First-principles data

At the TM level, tetragonal CrIr2Rh [P4/mmm] shows a calculated bandgap of 0.00 eV. According to HSE06, monoclinic MgGa2Se2S2 [C2] (on the lattice of MgAl2Se2S2) has a calculated bandgap of 2.70 eV. According to HSE06, Sc3ZrNi2 [P4/mmm] (on the lattice of Sc3ZrPd2) has a calculated bandgap of 0.00 eV. According to LDA, cubic Cu3Ga [Pm-3m] has a calculated bandgap of 0.00 eV. According to r²SCAN, monoclinic Co4Pd5Ni [P2/m] has a calculated bandgap of 0.00 eV. According to PBEsol+SOC, trigonal CsMoSO6 [P312] has a calculated bandgap of 0.00 eV. According to M11, Ga2SbAs [Cmmm] (remark: doubtful: a label or description may not fit the structure that was computed) has a calculated bandgap of 4.56 eV. When GaAs0.5Sb0.5 (alloy, F-43m) is measured, the band gap is 0.81 eV. At the HSE06 level, tetragonal IrCuO4 [I4_1md] shows a calculated bandgap of 0.00 eV. According to GW (G₀W₀@PBE), orthorhombic SrTiO3 (strontium titanium oxide) [Amm2] has a calculated bandgap of 3.43 eV. When SrTiO3 (Pm-3m) is measured, the band gap is 3.2 eV (powder, photoelectrochemical photocurrent spectrum). At the PBEsol level, Sr2CaGa2As4 [C2/m] (-3.6% biaxial strain in the (001) plane) shows a calculated bandgap of 0.00 eV. According to HSE06+D3, orthorhombic BNH5Br [Cmc2_1] has a calculated bandgap of 6.46 eV. At the B1WC level, orthorhombic Ag2SbScSe4 [Ama2] shows a calculated bandgap of 0.85 eV. According to rVV10, triclinic C18H12Br4 [P-1] (+2.4% biaxial strain in the (001) plane, other dimensions held) has a calculated bandgap of 1.28 eV. According to HSE06, tetragonal LiNbIrAl [P4_2/mmc] has a calculated bandgap of 0.00 eV. According to N12, monoclinic Sc6Bi2SbS3 [C2/m] has a calculated bandgap of 0.00 eV. At the rVV10 level, monoclinic TeSe2 [C2] shows a calculated bandgap of 0.37 eV.